Calculated properties

formula; space group; case; theory; volume [Å³ per atom]; observed
HfNb4C2N3; R3m; -0.8% (0001) biaxial strain; PET-OMat-S (machine-learned potential); 11.3; -
EuPr4ZnTl2; I4/mcm; -; PBE+U; 31.3; -
PbCaTa2O6; P4/mmm; P = 8 GPa; r2SCAN; 12.6; -
rock-salt TiN; -; -; PBEsol; 9.3; volume = 9.51 Å³/atom (diffraction)
Nb3Te4; P63/m; -; r2SCAN; 26.4; volume = 25.69 Å³/atom (diffraction)
CoPd3Ge2Si2; P4mm; -; PET-OMat-S (machine-learned potential); 14.5; -
wurtzite Si0.5Ge0.5; P63mc; +3% (0001) biaxial strain; PBEsol; 22.3; -
NbS2Cl2; C2/m; -1.6% axial strain in the [100] direction; PBE+D3(BJ); 20.8; unstrained NbS2Cl2 (C2/m): volume = 21.75 Å³/atom (diffraction)
Pb3C2Ge; P3m1; +0.75% (0001) biaxial strain; PBE; 23.9; -
PbHgSeTe; R3m; -; PET-OMat-S (machine-learned potential); 39.3; -
Al3PAsSb; P3m1; -; PBE; 24.7; -
LaScAl2O6; P4/nbm; -; PBEsol; 10.1; -
Ti2PdPt; Pmm2; -; EAM (force field); 16.4; -
ordered Hf0.4Ti0.6N; R-3m; -; PET-OMat-S (machine-learned potential); 10.5; -
Hf3SSe5; P3m1; -; PBE+D3(BJ); 23.8; -
diamond-cubic Ge; -; -; WC; 23.0; volume = 22.63 Å³/atom (diffraction)
HfLu; P-6m2; -; WC; 24.0; -
dhcp Al; -; +3% (0001) biaxial strain; revPBE; 16.9; unstrained Al (Fm-3m): volume = 16.41 Å³/atom (diffraction)
MnVS4; Cmmm; -; MACE-MPA-0 (machine-learned potential); 17.2; -
AgGa; Pm-3m; -; vdW-DF-cx; 17.5; volume = 15.94 Å³/atom (diffraction)
CrHfCN; Cm; -; PBEsol; 10.2; -
BaSr2Ti3O9; P4/mmm; +1.5% axial strain in the [110] direction; PBEsol; 12.2; -
Ga4InP3As2; Cm; -; GFN1-xTB (tight binding); 23.3; -
PtGe; F-43m; P = 4 GPa; LDA; 20.2; PtGe (Pnma) at ambient pressure: volume = 16.08 Å³/atom (diffraction)